DFT results

formula & space group & system & theory & remark & result & experiment \\
\hline
ordered ZnSe0.4Te0.6 & R3m & -3.6% biaxial strain in the (0001) plane, other dimensions held & PBEsol & - & energy difference ΔE with respect to the unstrained lattice 30.87 meV atom⁻¹; avg. in-plane stress (+ = tension) -5.615 GPa & - \\
CaPbTi2O6 & P4/mmm & at 4 GPa & PBEsol+U & - & volume 11.7 Å3/atom & - \\
3R-WS2 & R3m & -1% biaxial strain in the (10-10) plane & PBE+D3(BJ) & without LO-TO splitting & maximum zone-center phonon frequency (no LO-TO splitting) 434 cm^-1 & WS2 (P63/mmc): highest zone-centre phonon 438 cm⁻¹ (at 300 K, by infrared reflectance, on a pressed pellet) \\
rock-salt KBr & Fm-3m & at 2 GPa & GW (G0W0 from LDA) & - & computed energy band gap 7.18 eV & KBr (Fm-3m) at ambient pressure: band gap 7.5 eV \\
lithium niobate-type ZnGeO3 & - & - & PBE & - & conduction-band effective mass 0.20 m₀ & - \\
ordered Sn0.2Si0.8C & I-4m2 & - & PBEsol & without LO-TO splitting & maximum zone-center phonon frequency (no LO-TO splitting) 876 cm^-1 & - \\
chromium cobalt nickel boride (CrCoNi2B4) & Pm & - & SevenNet-l3i5 (machine-learned potential) & - & min. optical phonon freq. at Γ (imag. as negative) 133.3 cm^-1 & - \\
tantalum carbide (TaC) & P-62m & - & PBEsol & - & electronic density of states near the Fermi level (within about 0.2 eV) 0.597 states/eV per atom & - \\